With r2SCAN+U+rVV10 fit to orders, Monte Carlo, we obtain for FeWCl6 (Cc) (transition: Curie) a Curie temperature from energy mapping of 129 K. Calculations on Ti2CuAlB5 (Cmcm) (no spin) with r²SCAN yield an elastic shear modulus of 192 GPa and a Young modulus of 447 GPa. Calculations on LiBe2GaS4 (Pc) with GGA-PBE yield a ΔEf of -1.03 eV atom⁻¹. With GGA-PBE, we obtain for K2S2O7 (potassium pyrosulfate) (P1) an atomic volume of 17.7 Å^3/atom. Experimentally, K2S2O7 (C2/c) has a volume of 14.95 Å³/atom (diffraction).